Calculated properties

1. ScVO4 (P2/c): hybrid DFT (HSE06) calculated smallest direct gap 3.619 eV [experiment: ScVO4 (I41/amd): optical gap 3.49 eV (77 K, lowest band of the luminescence excitation spectrum)]
2. Zn2SnSiO6 (R3): hybrid DFT (HSE06) calculated smallest direct gap 4.052 eV
3. monoclinic Sc4InGaN6 (P2/m): hybrid DFT (HSE06) calculated smallest direct gap 2.156 eV
4. trigonal Sn2TiS3Se3 (P3m1), at 1 GPa: rVV10 calculated smallest direct gap 0.341 eV
5. tetragonal FrTl2NbS4 (I-42m), uniaxial strain ∥ [110]: +1.6%: hybrid DFT (HSE06) calculated smallest direct gap 3.322 eV
6. RbAlC2O6 (R-3), on the lattice of KAlC2O6: hybrid DFT (HSE06) calculated smallest direct gap 6.729 eV
7. tetragonal Mg2ZnO3 (I4/mmm), uniaxial strain ∥ [110]: -2.4%: evGW0@PBEsol (remark: doubtful: differences from other cells or methods may come from unequal k-meshes, smearings or other settings) calculated smallest direct gap 5.714 eV
8. rhombohedral KHI2 (R-3m): DFT (r2SCAN) calculated smallest direct gap 4.404 eV